Task: estimate the DFT (r2SCAN) result for a (010)-oriented Ag$_{3}$In$_{2}$BiO$_{6}$ surface (space group C2/m) (film 10.2 angstroms in thickness).
Answer: ionization energy 5.18 eV

Q: What does r2SCAN+rVV10 give for a two-dimensional (2D) nanosheet of titanium disulphide (TiS$_{2}$) (space group P$\bar{3}$m1) (thickness 1 layer)?
A: The ionization energy is 6.08 eV.

Task: estimate the DFT (PBEsol) result for a (0001) thin film of gadolinium(III) oxide (Gd$_{2}$O$_{3}$) (roughly 12 Å in thickness, outermost O sites occupied by S).
Answer: ionization energy 7.26 eV

Q: What does DFT (PBEsol) give for a (10$\bar{1}$0) slab of magnesium monosulfide (MgS) (space group P6$_{3}$mc) (film 10.3 angstroms in thickness)?
A: The ionization energy is 5.95 eV.

Task: estimate the DFT (PBE) result for a (11$\bar{2}$0)-oriented rhombohedral sodium metaniobate surface (space group R3c) (film 8.2 angstroms in thickness).
Answer: ionization energy 7.07 eV

In the lab, SiO2 (amorphous) shows an ionisation energy of 9.4 eV.
Task: estimate the HSE06@PBE result for the (010) surface of SiO2 (space group Pna21) (10.7 Å film).
Answer: ionization energy 9.47 eV

Task: estimate the hybrid DFT (HSE06) result for the (11-20) surface of CdHgTe2 (space group P3m1) (9.2 Å film).
Answer: ionization energy 5.70 eV

Task: estimate the DFT (PBEsol) result for the (10-10) surface of AuScO2 (space group P63/mmc) (8.4 Å film).
Answer: ionization energy 5.08 eV

In the lab, GaS (P63/mmc) shows an ionisation energy of 6.5 eV (ultraviolet photoemission in ultrahigh vacuum).
Task: estimate the rVV10 result for a two-dimensional (2D) nanosheet of gallium monosulfide (GaS) (space group R$\bar{3}$m) (2L).
Answer: ionization energy 6.03 eV

Q: What does DFT (PBEsol) give for a (010)-oriented monoclinic hafnium dioxide surface (film 10.3 angstroms in thickness)?
A: The ionization energy is 3.64 eV.

Q: What does DFT (LDA) give for a two-dimensional (2D) nanosheet of MnBi$_{2}$Te$_{4}$ (space group R$\bar{3}$m) (2L)?
A: The ionization energy is 4.73 eV.

Q: What does r2SCAN+D4 give for a two-dimensional (2D) nanosheet of BiSbTe$_{3}$ (space group Cm) (thickness 1 layer)?
A: The ionization energy is 5.26 eV.

Task: estimate the DFT (PBE) result for a (10$\bar{1}$0)-oriented SiSn surface (space group P6$_{3}$mc) (d$_{slab}$ = 7.3 Å, hydrogen termination).
Answer: ionization energy 4.59 eV

Q: What does HSEsol give for a (0001)-oriented quartz-type germanium oxide surface (film 9.6 angstroms in thickness)?
A: The ionization energy is 9.66 eV.

Task: estimate the HSE06@PBE result for a (010)-oriented GaAl$_{4}$As$_{5}$ surface (space group Cm) (film 4.0 angstroms in thickness).
Answer: ionization energy 6.01 eV

Q: What does vdW-DF-cx give for a (100) slab of hafnium titanate (HfTiO$_{4}$) (space group Pmn2$_{1}$) (film 7.8 angstroms in thickness)?
A: The ionization energy is 7.45 eV.

Q: What does r2SCAN+D3(BJ) give for a sheet of InGa5Te6 (space group Cm) (1 layer)?
A: The ionization energy is 5.51 eV.

Q: What does DFT (PBE) give for a (001) slab of cadmium metastannate (CdSnO$_{3}$) (space group Pnma) (film 5.5 angstroms in thickness)?
A: The ionization energy is 6.28 eV.

Q: What does LAK give for a (110) slab of magnesium metavanadate (MgV$_{2}$O$_{6}$) (space group C2/m) (film 9.8 angstroms in thickness)?
A: The ionization energy is 7.82 eV.

Task: estimate the DFT (r2SCAN) result for a (100)-oriented theta-aluminium oxide surface (film 11.6 angstroms in thickness).
Answer: ionization energy 7.29 eV

Task: estimate the hybrid DFT (HSE06) result for the (11-20) surface of ScCuS2 (space group P3m1) (7.5 Å film).
Answer: ionization energy 5.77 eV

Q: What does DFT (LDA) give for a two-dimensional (2D) nanosheet of HfSSe (space group P3m1) (thickness 1 layer) (remark: doubtful)?
A: The ionization energy is 6.01 eV.

Q: What does hybrid DFT (HSE06) give for a sheet of Mo3Se4S2?
A: The ionization energy is 5.90 eV.

Task: estimate the hybrid DFT (HSE06) result for a sheet of MnP2GeSe6.
Answer: ionization energy 5.92 eV

Task: estimate the DFT (LDA) result for a (001)-oriented BaAg$_{2}$TiSe$_{4}$ surface (space group I222) (film 12.6 angstroms in thickness).
Answer: ionization energy 5.29 eV

Task: estimate the DFT (PBE) result for a (010)-oriented Sc$_{2}$GaN$_{3}$ surface (space group Immm) (film 4.5 angstroms in thickness).
Answer: ionization energy 3.92 eV

Q: What does PBE+D3(BJ) give for a two-dimensional (2D) nanosheet of SnSSe (space group Cm) (2L) (remark: doubtful)?
A: The ionization energy is 5.98 eV.

Q: What does DFT (LDA) give for a (11$\bar{2}$0)-oriented MgCdTe$_{2}$ surface (space group P3m1) (film 6.9 angstroms in thickness)?
A: The ionization energy is 5.83 eV.

Q: What does HSE06@PBE give for a (11$\bar{2}$0)-oriented Al$_{2}$PAs surface (space group P3m1) (film 7.9 angstroms in thickness)?
A: The ionization energy is 6.08 eV.

Q: What does DFT (PBEsol) give for a (110)-oriented zinc-blende SnGe surface (d$_{slab}$ = 4.4 Å, hydrogen termination)?
A: The ionization energy is 4.92 eV.

Task: estimate the DFT (PBE) result for a (110) thin film of muriate of potash (KCl) (roughly 8 Å in thickness, outermost K sites occupied by Na).
Answer: ionization energy 6.05 eV

Task: estimate the DFT (r2SCAN) result for a (11$\bar{2}$0)-oriented GaAl$_{4}$P$_{5}$ surface (space group R3m) (film 5.8 angstroms in thickness).
Answer: ionization energy 5.79 eV